Computed values

Crystal  Space group  System  Theory  Remark  Result  lab value
Mo2SSe3  P-3m1  +1.5% biaxial strain in the (0001) plane  HSE06@PBE  -  theoretical E_g 0.98 eV  -
ZnBeSeTe  Pmm2, #25  +2.4% (100) biaxial strain  PBE+D3(BJ)  doubtful  static k value 15.3  -
PtHfS4  P2/m, #10  -0.8% [001] uniaxial strain  LDA  -  theoretical direct gap E_g,dir 0.790 eV  -
Pb  Fm-3m  -  SevenNet-0 (machine-learned potential)  -  mean atomic volume 32.0 Å^3/atom  volume = 30.33 Å³/atom (diffraction)
NbHfC2  P4/mmm, #123  -  PET-MAD-S 1.6 (machine-learned potential)  -  Hill shear modulus 177.0 GPa; E_VRH 430.0 GPa; C11 486.6 GPa; C12 178.3 GPa; C13 86.53 GPa; C33 585.1 GPa  -
Hf2LaNaO6  I-42m, #121  +2% [001] uniaxial strain  SevenNet-l3i5 (machine-learned potential)  -  strain energy 4.570 meV per atom; uniaxial normal stress (compression negative) 5.249 GPa  -
AlCu  Pm-3m, #221  -  PBE+SOC  -  mean atomic volume 13.4 Å^3/atom  AlCu (C2/m): volume = 14.03 Å³/atom (diffraction)
ZrCu  Pm-3m, #221  -  revPBE  -  E_form -0.12 eV atom⁻¹  -